Task: estimate the DFT-PBE result for ScAg2Al (space group Fm-3m).
Answer: volume 18.1 Å³/atom
As measured, ScAg2Al (Fm-3m) has a volume of 17.68 Å³/atom (diffraction).

Task: estimate the DFT-PBEsol result for cubic barium titanate (space group Pm-3m) (+2.4% biaxial strain in the (001) plane).
Answer: volume 12.9 Å³/atom
Measurements on unstrained BaTiO3 (Pm-3m) find a volume of 12.89 Å³/atom (diffraction).

Q: What does DFT-PBEsol give for FeCrSiGe (space group P21)?
A: The volume is 11.9 Å³/atom.

Task: estimate the PBEsol+D3(BJ) result for MgAl2As2 (space group R-3m).
Answer: volume 20.6 Å³/atom

Task: estimate the MACE-MPA-0 (machine-learned potential) result for layered LiRhO2.
Answer: volume 9.8 Å³/atom

Task: estimate the DFT-PBEsol result for Sc2AlInN4 (space group Imma) (at 9 GPa).
Answer: volume 10.5 Å³/atom

Task: estimate the DFT-PBEsol result for ZrTi3O8 (space group P1).
Answer: volume 10.2 Å³/atom

Q: What does DFT (LDA) give for rock-salt PbSe (space group Fm-3m)?
A: The volume is 27.0 Å³/atom.
Experimentally, PbSe (Fm-3m) has a volume of 28.67 Å³/atom (298 K, diffraction).

Task: estimate the DFT-PBEsol result for AgCu (space group P3m1).
Answer: volume 14.3 Å³/atom

Task: estimate the SevenNet-l3i5 (machine-learned potential) result for Sr2BiNbO6 (space group P4/mmm).
Answer: volume 15.6 Å³/atom

Q: What does GFN1-xTB (tight binding) give for InGa2P3 (space group R3) (at 4.5 GPa)?
A: The volume is 22.2 Å³/atom.

Task: estimate the SevenNet-0+D3(BJ) (machine-learned potential) result for Ga4TeSeS2 (space group P3m1).
Answer: volume 24.1 Å³/atom

Q: What does GFN1-xTB (tight binding) give for face-centered cubic titanium?
A: The volume is 18.3 Å³/atom.
Experiment gives Ti (P63/mmc) a volume of 17.64 Å³/atom (diffraction).

Task: estimate the EAM (force field) result for Al2Cu (space group P-3m1) (remark: doubtful: it relaxed to a cell whose proportions differ from the given one's by over 8%).
Answer: volume 15.2 Å³/atom
As measured, Al2Cu (I4/mcm) has a volume of 14.96 Å³/atom (diffraction).

Task: estimate the CHGNet 0.3.0 (machine-learned potential) result for Cr3O (space group P-31c) (+1.2% uniaxial strain along [0001]).
Answer: volume 10.1 Å³/atom

Task: estimate the DFT-PBEsol result for Co4TiZrSi4 (space group C2/m).
Answer: volume 12.8 Å³/atom